Calculated properties

At the hybrid DFT (HSE06) level, the (10-10) surface of InNiF6 (space group R-3) (4.4 Å film) shows a net magnetization of 0.3 μ_B/atom.
At the hybrid DFT (HSE06) level, trigonal CuMgNaF6 (space group P312, trigonal) shows a net magnetization of 0.2 μ_B/atom.
According to DFT (PBEsol), monoclinic Fe10Si(100) surface (space group C2/m, monoclinic) (5.0 Å film) has a net magnetization of 2.3 μ_B/atom.
According to DFT (r2SCAN), monoclinic Bi3Ce2Li6As (space group Cm, monoclinic) has a net magnetization of 0.2 μ_B/atom.
At the DFT (r2SCAN) level, a thin (10-10)-oriented layer of Ti2WO6 (about 13 Å thick (on the ordered crystal's own axes), with Mo for the outermost Ti) shows a net magnetization of 0.1 μ_B/atom.
At the DFT (PBEsol) level, tetragonal CoIr2Ru(100) surface (space group I4/mmm, tetragonal) (3.7 Å film) (remark: doubtful: the cells may be in different spin or electronic states, so their differences needn't come from the stated change) shows a net magnetization of 0.5 μ_B/atom.
According to PBEsol+SOC, tetragonal Co2PrSi2 (space group I4/mmm, tetragonal) has a net magnetization of 0.4 μ_B/atom.
At the r²SCAN+rVV10 level, the (10-10) surface of MnAl5 (space group P-62m) (4.0 Å film) shows a net magnetization of 0.6 μ_B/atom.
According to hybrid DFT (HSE06), orthorhombic CrSnAgSe3(010) surface (space group Cmcm, orthorhombic) (14.4 Å film) has a net magnetization of 0.5 μ_B/atom.
According to BLYP, orthorhombic Pd2Co(001) surface (space group Immm, orthorhombic) (12.1 Å film) has a net magnetization of 0.9 μ_B/atom.
At the HISS level, tetragonal CoSc2Mg(110) surface (space group P4/mmm, tetragonal) (6.6 Å film) shows a net magnetization of 0.1 μ_B/atom.
At the DFT (PBEsol) level, the (110) surface of FeCo4Ga5 (space group P4/mmm) (8.0 Å film) shows a net magnetization of 0.2 μ_B/atom.
According to DFT (r2SCAN), rhombohedral PtCo3Rh(11-20) surface (space group R3m, rhombohedral) (5.2 Å film) has a net magnetization of 1.5 μ_B/atom.
At the AM05 level, monoclinic HfBi2FeO6(010) surface (space group P2_1/c, monoclinic) (6.0 Å film) shows a net magnetization of 0.4 μ_B/atom.
At the DFT (r2SCAN) level, a thin (100)-oriented layer of Ni5Pt2Fe2 (about 12 Å thick (on the ordered crystal's own axes), with Mn for the outermost Ni) shows a net magnetization of 1.8 μ_B/atom.
According to mBEEF, tetragonal MnCaAsH(100) surface (space group P4/nmm, tetragonal) (3.8 Å film) has a net magnetization of 0.9 μ_B/atom.
At the DFT (PBEsol) level, hexagonal InCo(10-11) surface (space group P6/mmm, hexagonal) (10.4 Å film) shows a net magnetization of 0.5 μ_B/atom.
At the HISS level, hexagonal MnSr3N3(0001) surface (space group P6_3/m, hexagonal) (13.0 Å film) shows a net magnetization of 0.2 μ_B/atom.
At the DFT (r2SCAN) level, monoclinic Bi2RuNaO6(001) surface (space group P2_1/c, monoclinic) (12.0 Å film) (remark: not the ground state) shows a net magnetization of 0.3 μ_B/atom.
According to DFT (r2SCAN), cubic ReRb2I6(111) surface (space group Fm-3m, cubic) (13.0 Å film) (remark: not the ground state) has a net magnetization of 0.3 μ_B/atom.
According to hybrid DFT (HSE06), monoclinic PdGdKO3(100) surface (space group C2/m, monoclinic) (18.8 Å film) has a net magnetization of 1.2 μ_B/atom.
According to DFT (LDA), tetragonal FeNi (space group P4/nmm, tetragonal) has a net magnetization of 1.4 μ_B/atom. When Fe0.5Ni0.5 (alloy, Fm-3m) is measured, the saturation moment per atom is 1.69 μB (experimental value quoted from Swartzendruber et al.).
At the MS0 level, hexagonal Ti2ZrN3 (space group P-62c, hexagonal) shows a net magnetization of 0.3 μ_B/atom.
According to DFT (LDA), monoclinic V3WSe8 (space group Cm, monoclinic) has a net magnetization of 0.0 μ_B/atom.
At the DFT (PBEsol) level, a thin (010)-oriented layer of Zn5Co6Hf (about 12 Å thick ({110} on the underlying cubic axes), with Hg for the outermost Zn) shows a net magnetization of 0.3 μ_B/atom.
At the DFT (r2SCAN) level, the (101) surface of VPd5Cu4 (space group P4/mmm) (11.8 Å film) shows a net magnetization of 0.2 μ_B/atom.
According to DFT (PBEsol), rhombohedral VTi3O6 (space group R3, rhombohedral) has a net magnetization of 0.1 μ_B/atom.
At the TM level, cubic SnNi2O4 (space group Fd-3m, cubic) (remark: doubtful: the cell isn't fully relaxed) shows a net magnetization of 0.6 μ_B/atom.
According to DFT (PBEsol), the (10-10) surface of CrIr2 (space group P-62m) (6.2 Å film) has a net magnetization of 0.4 μ_B/atom.
At the HISS level, Mn3Ga4 (space group R-3m) shows a net magnetization of 1.6 μ_B/atom.
At the hybrid DFT (HSE06) level, CsCl-type UAs(110) surface (7.3 Å film) shows a net magnetization of 1.5 μ_B/atom.
At the DFT (PBEsol) level, tetragonal Pd2UGe2(100) surface (space group I4/mmm, tetragonal) (6.1 Å film) (remark: not the ground state) shows a net magnetization of 0.6 μ_B/atom.